Simulation summary

* cubic aluminum antimonide: MACE-MPA-0 (machine-learned potential) shear modulus (Hill average) 25.01 GPa, Young's modulus (Hill average) 64.94 GPa, elastic constant C11 76.29 GPa, elastic constant C12 42.37 GPa, elastic constant C44 32.45 GPa, Poisson's ratio (Hill average) 0.298; vs experimental value: shear modulus = 33 GPa (polycrystal, 298 K), Young's modulus = 83 GPa (polycrystal, 298 K), C11 = 89.4 GPa (ZnS type, single crystal, adiabatic), C12 = 44.3 GPa (cubic ZnS structure), C44 = 41 GPa, Poisson's ratio = 0.268 (isotropic average of measured elastic constants)
* Sc2InGaN4 in Cmmm: SevenNet-l3i5 (machine-learned potential) shear modulus (Hill average) 104.4 GPa, Young's modulus (Hill average) 263.7 GPa, Poisson's ratio (Hill average) 0.263, longitudinal speed of sound in a polycrystal 7.377 km/s, transverse speed of sound in a polycrystal 4.182 km/s, elastic Debye temperature 613.5 K